First-principles data

When Al2Ga2PAs3 (P3m1) (under uniaxial strain of +2% in the [0001] direction) is calculated with PBEsol+D3(BJ), the atomic volume is 22.0 Å3/atom.
When AlGa3InSb5 (Cm) is calculated with r2SCAN, the atomic volume is 30.2 Å3/atom.
When BiZnIn (Cm) is calculated with r2SCAN (remark: doubtful: it relaxed to a cell whose proportions differ from the given one's by over 8%), the atomic volume is 25.8 Å3/atom.
When Rh7Au (Fm-3m) (under uniaxial strain of +1.2% in the [110] direction) is calculated with GFN1-xTB (tight binding), the atomic volume is 14.8 Å3/atom.
We ran HSE06 on defect pyrochlore lead metastannate (P = 2 GPa) and found that its atomic volume is 14.7 Å3/atom. Experiment gives PbSnO3 (Fd-3m) at ambient pressure a volume of 15.39 Å³/atom (diffraction).
When C8H4N2 (P2_1/c) (P = 4.5 GPa) is calculated with r²SCAN+D3(BJ), the atomic volume is 9.0 Å3/atom. Experiment gives C8H4N2 (P21/c) at ambient pressure a volume of 11.77 Å³/atom (293 K, diffraction).
We ran MACE-MPA-0 (machine-learned potential) on TiCdK2O4 (I-4) (remark: doubtful: it relaxed to a cell whose proportions differ from the given one's by over 8%) and found that its atomic volume is 18.6 Å3/atom.
We ran PET-OMat-S (machine-learned potential) on Cr4NbTa11 (Pm-3m) (under uniaxial strain of +1% in the [111] direction) and found that its atomic volume is 16.6 Å3/atom.
When Ga4Cu4La3 (I-43m) is calculated with PBEsol, the atomic volume is 19.5 Å3/atom.
We ran HSEsol on Cr2Cu2Pb2TeS5 (Pm) and found that its atomic volume is 19.9 Å3/atom.
We ran PBEsol on Cd7S5SeTe (R3m) (P = 6 GPa) and found that its atomic volume is 19.8 Å3/atom.
When Ta2Zr4SiC4 (C2/m) is calculated with PBEsol, the atomic volume is 14.3 Å3/atom.
We ran PBEsol on Sr2Cu2BiSb (P-4m2) and found that its atomic volume is 25.6 Å3/atom.
We ran r2SCAN on SrCaSn2O6 (P4/mmm) and found that its atomic volume is 13.2 Å3/atom.
We ran r2SCAN on Mg2Sr2SiGe (P2_1/m) and found that its atomic volume is 26.0 Å3/atom.
We ran PET-OMat-S (machine-learned potential) on Ag4Pd2Ti (C2/m) (P = 5 GPa) and found that its atomic volume is 16.0 Å3/atom.
We ran PET-OMat-S (machine-learned potential) on Ba2PdHg3Ga4 (P-4m2) and found that its atomic volume is 25.4 Å3/atom.
We ran PET-OMat-S (machine-learned potential) on Nb2RhCu3Al2 (P3m1) and found that its atomic volume is 14.9 Å3/atom.
When IrCaSr2O6 (P2_1/c) is calculated with r2SCAN (remark: not the ground state), the atomic volume is 13.8 Å3/atom.
When CuCaO2 (P2_1/m) (P = 4 GPa) is calculated with r2SCAN, the atomic volume is 11.9 Å3/atom.
When La4Ba3O9 (R3) is calculated with PBEsol, the atomic volume is 19.2 Å3/atom.
We ran rev-vdW-DF2 on GaYO3 (P4mm) and found that its atomic volume is 12.5 Å3/atom.
We ran PET-OMat-S (machine-learned potential) on SnCuSiP3 (Cm) and found that its atomic volume is 20.5 Å3/atom.
We ran r2SCAN on GaFe3Ge2 (P6/mmm) (remark: doubtful) and found that its atomic volume is 14.6 Å3/atom.